When tetra-auricupride (AuCu) is calculated with PBEsol+D3(BJ), the mean density of states in a window of roughly ±0.2 eV centred on EF is 0.305 states/eV per atom and the ⟨vF⟩ is 10.80 10⁵ m/s.

When TiRuPtSi2 (I-4m2) (lattice fixed to that of ZrRuPtSi2) is calculated with DFT (PBE), the mean density of states in a window of roughly ±0.2 eV centred on EF is 0.562 states/eV per atom.

We ran DFT (PBE) on RuCuTi2 (P4/mmm) and found that its mean density of states in a window of roughly ±0.2 eV centred on EF is 0.937 states/eV per atom and its ⟨vF⟩ is 2.731 10⁵ m/s.

When MgB2 (P6/mmm) (lattice fixed to that of LuB2) is calculated with DFT (PBEsol), the mean density of states in a window of roughly ±0.2 eV centred on EF is 0.252 states/eV per atom and the ⟨vF⟩ is 8.111 10⁵ m/s.

We ran MS2 on L10 PdCd and found that its mean density of states in a window of roughly ±0.2 eV centred on EF is 0.251 states/eV per atom and its ⟨vF⟩ is 10.41 10⁵ m/s.

When VTaB2 (P-6m2) is calculated with DFT (PBE), the mean density of states in a window of roughly ±0.2 eV centred on EF is 0.181 states/eV per atom and the ⟨vF⟩ is 4.023 10⁵ m/s.

We ran revPBE on NbMoCN (P3m1) and found that its mean density of states in a window of roughly ±0.2 eV centred on EF is 0.316 states/eV per atom and its ⟨vF⟩ is 3.289 10⁵ m/s.

When AgCu2Sb (P-6m2) (lattice fixed to that of InCu2Sb) is calculated with r2SCAN meta-GGA, the mean density of states in a window of roughly ±0.2 eV centred on EF is 0.467 states/eV per atom, the ⟨vF⟩ is 8.201 10⁵ m/s, the Drude plasma energy ħω_p averaged over directions is 7.130 eV, the basal-plane Drude plasma energy ħω_p is 7.102 eV, the c-axis Drude plasma frequency is 7.185 eV and the (ρλ)_avg over directions is 8.844 10⁻¹⁶ Ω m².

When TiTa2Ru3 (P4/mmm) is calculated with WC+SOC, the mean density of states in a window of roughly ±0.2 eV centred on EF is 0.906 states/eV per atom.

We ran r2SCAN meta-GGA on ThCr2Si2-type LaCo2Si2 (I4/mmm) and found that its mean density of states in a window of roughly ±0.2 eV centred on EF is 0.604 states/eV per atom.

When D022 TiAl3 (+2% [110] uniaxial strain) is calculated with PW91, the mean density of states in a window of roughly ±0.2 eV centred on EF is 0.471 states/eV per atom and the ⟨vF⟩ is 4.350 10⁵ m/s.

When LaRhGa3 (I4mm) is calculated with DFT (PBEsol), the mean density of states in a window of roughly ±0.2 eV centred on EF is 0.598 states/eV per atom, the polycrystalline shear modulus in the Voigt-Reuss-Hill approximation is 30.82 GPa, the modulus of elasticity (Hill average) is 83.47 GPa, the c11 is 134.2 GPa, the c12 is 56.77 GPa and the c13 is 85.83 GPa.

When Mo (Im-3m) is calculated with r2SCAN meta-GGA, the mean density of states in a window of roughly ±0.2 eV centred on EF is 0.551 states/eV per atom, the ⟨vF⟩ is 8.593 10⁵ m/s, the Drude plasma energy ħω_p averaged over directions is 8.718 eV and the (ρλ)_avg over directions is 6.144 10⁻¹⁶ Ω m². Experimentally, it has a plasma energy of 7.46 eV (Drude fit by eye to infrared optical constants). Experimentally, Mo (Im-3m) has a product of resistivity and mean free path of 7.7 10⁻¹⁶ Ω m² (film, 295 K, by Fuchs' model, Fuchs-Sondheimer fit of resistivity against thickness).

We ran DFT (PBE) on RuPtAgGa (F-43m) and found that its mean density of states in a window of roughly ±0.2 eV centred on EF is 0.920 states/eV per atom and its ⟨vF⟩ is 3.403 10⁵ m/s.

We ran DFT (PBEsol) on CdI2-type PdTe2 (+1.6% biaxial strain parallel to (0001)) and found that its mean density of states in a window of roughly ±0.2 eV centred on EF is 0.473 states/eV per atom, its ⟨vF⟩ is 6.842 10⁵ m/s, its Drude plasma energy ħω_p averaged over directions is 5.742 eV, its basal-plane Drude plasma energy ħω_p is 5.989 eV, its c-axis Drude plasma frequency is 5.214 eV and its (ρλ)_avg over directions is 12.39 10⁻¹⁶ Ω m². In experiments on PdTe2 (P-3m1), the plasma energy is 4.5 eV (roughly, in the basal plane, at a low temperature, from the optical conductivity's spectral weight, on a single crystal). In experiments on unstrained PdTe2 (P-3m1), the plasma energy is 4.5 eV (in the basal plane, 10 K, infrared reflectivity).

We ran DFT (PBE) on fluorite-type PtGa2 and found that its mean density of states in a window of roughly ±0.2 eV centred on EF is 0.417 states/eV per atom, its ⟨vF⟩ is 9.780 10⁵ m/s, its polycrystalline shear modulus in the Voigt-Reuss-Hill approximation is 21.64 GPa, its modulus of elasticity (Hill average) is 60.90 GPa, its c11 is 130.2 GPa and its c12 is 98.95 GPa.